First-principles data

## CsAu3Se2 in P-3m1
PBE results
atomic volume: 34.6 Å3/atom
experiment: volume = 29.64 Å³/atom (diffraction)

## Nb7Fe3B8 in P6/mmm
PBE results
D_calc: 7.56 g cm⁻³
E_hull (compound itself excluded from the hull): 9 meV atom⁻¹
atomization energy per atom: 6.99 eV/atom
N(E_F): 0.34 per eV per atom

## LaRuSn in C2/m
r2SCAN results
D_calc: 8.22 g cm⁻³
E_hull (compound itself excluded from the hull): -14 meV atom⁻¹
atomization energy per atom: 5.12 eV/atom
N(E_F): 0.39 per eV per atom

## Cs2GeI4 in Fmm2
r2SCAN+rVV10 results
theoretical band gap: 1.10 eV

## Rb3CoS3 in C2/m
r2SCAN results
D_calc: 3.14 g cm⁻³
E_hull (compound itself excluded from the hull): 6 meV atom⁻¹
atomization energy per atom: 3.31 eV/atom

## K3As in P63/mmc, start: r²SCAN
G0W0@r2SCAN results
offset of the smallest direct gap above the band gap in G0W0 starting from r2SCAN: 0.04 eV

## Sc2Ni3GeSi4 in Ibam
r2SCAN results
ΔE_f: -0.68 eV/atom

## Rb2La3AsS4 in R-3m, gap: HSE06, wavelength: 589, thickness: 500
r2SCAN+rVV10 results
theoretical E_P at the smallest direct gap: 1.59 eV

## LiBeN in Pnma
HSE06 results
theoretical band gap: 2.85 eV

## KCrI2F2 in P-62m
r2SCAN+U results
atomic volume: 26.6 Å3/atom

## suredaite (PbSnS3)
r2SCAN+rVV10 results
D_calc: 5.96 g cm⁻³
E_hull (compound itself excluded from the hull): -17 meV atom⁻¹
atomization energy per atom: 3.76 eV/atom
experiment: density = 5.96 g/cm³ (orthorhombic)

## BaLaTi2O6 in Fm-3m
PBE results
bulk modulus: 174 GPa

## Cs3Ni(CN)3 in P-62m
r2SCAN results
D_calc: 3.40 g cm⁻³
E_hull (compound itself excluded from the hull): 11 meV atom⁻¹
atomization energy per atom: 4.80 eV/atom

## ZnGaAlTe4 in I-4
r2SCAN results
clamped-ion permittivity ε_∞ computed with the r2SCAN functional: 8.28

## (HClO)(Cl2O) in P21
r2SCAN+D4 results
D_calc: 1.77 g cm⁻³
E_hull (compound itself excluded from the hull): 241 meV atom⁻¹

## Li4BrCl3 in I-42m
r2SCANh results
theoretical band gap: 6.93 eV

## U2Rh3Si5 in Ibam
PBEsol results
PBEsol energy gap between non-f states at the valency found in the Hubbard-I limit: 0.0 eV

## Zr2TeSe in R3m
r2SCAN results
ΔE_f: -1.08 eV/atom

## Ta2Te in P4/nmm
PBE results
atomic volume: 22.7 Å3/atom

## TiNb2Sn in P42/mmc
PBE results
D_calc: 7.87 g cm⁻³
E_hull (compound itself excluded from the hull): 16 meV atom⁻¹
atomization energy per atom: 5.81 eV/atom
N(E_F): 1.86 per eV per atom

## CoScTaO5 in Cmc21
PBE results
ΔE_f: -2.51 eV/atom

## KV4O8 in I4/m, double counting: following, kelvin: 600
PBEsol+DMFT at 600 K, paramagnetic results
gap in the paramagnetic DMFT spectral function: 0.0 eV
DMFT mass enhancement: 3.1
DMFT electronic specific heat coefficient per formula unit: 113.8 mJ/(mol K²)
largest dynamically screened local magnetic moment along a single axis in the paramagnetic phase (DMFT): 1.1 μ_B
largest equal-time local moment along one axis in DMFT: 1.68 μ_B

## Na2MnTe2 in Ibam
r2SCAN+rVV10 results
atomic volume: 28.7 Å3/atom

## LuIn4 in Cmmm
r2SCAN results
magnetic moment: 0.00 Bohr magnetons per atom

## Mn2RuPt in Fm-3m
r2SCAN results
ΔE_f: -0.38 eV/atom

## TiB4O8 in I-42m
HSE06 results
theoretical band gap: 5.54 eV

## FeTiO3Br in Pmm2
r2SCAN+U+rVV10 results
ΔE_f: -2.16 eV/atom

## Co2IrPd2 in Immm
r2SCAN results
ΔE_f: 0.06 eV/atom

## HgZn2F6 in Pmn21
HSE06 results
theoretical minimum direct band gap: 3.44 eV

## SrMg2Bi2 in P-3m1
r2SCAN+rVV10 results
D_calc: 5.82 g cm⁻³
E_hull (compound itself excluded from the hull): -105 meV atom⁻¹
atomization energy per atom: 2.89 eV/atom

## Bi2ThO4F2 in I4/mmm
r2SCAN+rVV10 results
ΔE_f: -2.70 eV/atom

## Ge3B4O12 in R3
PBE results
atomic volume: 29.7 Å3/atom